DFT results

PBE run on Ni2ScLiO4 (P4/mmm, no. 123) finished: volume = 10.1 Å³ per atom
PBEsol run on ordered Mg0.75Zn0.25S (P-6m2, no. 187) finished: density = 2.713 g/cm³, mean distance to the nearest neighbour = 2.437 Å, lattice constant a = 4.220 Å, lattice constant c = 10.57 Å, mean distance from the S site to its 5 nearest neighbours = 2.520 Å
r²SCAN run on Cd3MnTe4 (Pmm2), +3% biaxial strain in the (001) plane finished: mean electron effective mass = 0.14 electron masses
rev-vdW-DF2 run on GeTaCSn (P3m1, no. 156) finished: volume = 19.5 Å³ per atom
LDA run on ordered HfS0.5Se1.5 (P3m1, no. 156) (remark: doubtful: it includes the strain energy of another functional's geometry) finished: energy relative to the P-3m1 order with 25% unlike pairs = -0.099 meV/atom
PBE run on TaMoC2 (P4/mmm), +2% uniaxial strain along [110], other dimensions held finished: density of states within about 0.2 eV of the Fermi level = 0.483 states/eV per atom, energy relative to the unstrained cell = 8.609 meV/atom, uniaxial stress, positive in tension = 12.40 GPa
revPBE run on potassium hexachloroniobate(V) (KNbCl6) (F-43m, no. 216) (remark: doubtful: it includes the strain energy of another functional's geometry) finished: formation energy = -1.43 eV per atom
revPBE run on Nb2CN (P4/mmm, no. 123) (remark: doubtful) finished: density of states within about 0.4 eV of the Fermi level = 0.471 states/eV per atom
PET-MAD-S 1.6+D3(BJ) (machine-learned potential) run on Al3AsSb2 (P3m1), +1.5% biaxial strain in the (11-20) plane finished: lowest optical phonon at the zone centre (negative if imaginary) = 48.90 cm⁻¹
PET-OMat-S (machine-learned potential) run on AlGa2BAs4 (Pm, no. 6), under an applied pressure of 1.5 GPa finished: volume = 20.6 Å³ per atom
SevenNet-0 (machine-learned potential) run on Cu2TiHfGe2 (I4mm, no. 107), (110) plane strained biaxially by +1.2% finished: energy relative to the unstrained cell = 2.567 meV/atom, mean in-plane stress, positive in tension = 2.137 GPa
PBE run on Sn2Ni3Sb2 (C2/m, no. 12), +2% biaxial (100) strain at constant perpendicular cell length finished: density of states within about 0.2 eV of the Fermi level = 0.446 states/eV per atom
PBE+rVV10L run on zinc hexafluorostannate (ZnSnF6) (Pm, no. 6), (100) plane strained biaxially by +2% finished: calculated band gap = 1.70 eV
r²SCAN run on VCo2Al (Fm-3m) finished: lowest optical phonon at the zone centre (negative if imaginary) = 239.6 cm⁻¹
r²SCAN run on Pb4MgS3Se2 (Cm, no. 8) finished: lattice constant a = 13.90 Å, lattice constant b = 4.167 Å, lattice constant c = 10.40 Å, density = 7.034 g/cm³, mean distance to the nearest neighbour = 2.796 Å, β of the conventional cell = 119.7 °
PBEsol run on HTaO3 (R-3c, no. 167), under an applied pressure of 4 GPa finished: lattice constant a = 4.624 Å, lattice constant c = 14.17 Å, density = 8.734 g/cm³, mean distance to the nearest neighbour = 1.551 Å, mean distance from the H site to its 3 nearest neighbours = 1.443 Å
PET-OMat-S (machine-learned potential) run on CuAlNCl (R3m) finished: formation energy = -0.11 eV per atom
r2SCAN+rVV10 run on Cd3Pd (Pm-3m, no. 221) (remark: doubtful) finished: mean Fermi velocity = 12.82 10⁵ m/s
PBE run on ordered W0.5Mo0.5N (Pmm2, no. 25), (001) plane strained biaxially by +2% finished: longest distance from N to its first shell of neighbours = 2.245 Å, strain normal to the (001) plane = -1.243 %
PBE+D3(BJ) run on chalcopyrite copper indium selenide, under uniaxial strain of +2% in the [001] direction finished: volume = 24.9 Å³ per atom [observed: unstrained CuInSe2 (I-42d): volume 24.29 Å³/atom (diffraction)]
LDA run on paraelectric lithium metaniobate (remark: doubtful) finished: hole mass (harmonic mean over directions) = 1.657 m_e
PBE0 run on Mo2SSeTe2 (P3m1, no. 156), (0001) plane strained biaxially by +1% (remark: doubtful) finished: calculated smallest direct gap = 1.032 eV
PBEsol run on CuCo2 (I4/mmm, no. 139) finished: formation energy = 0.82 eV per atom
HSE06 run on Ga4Se3S (P3m1) finished: calculated smallest direct gap = 1.791 eV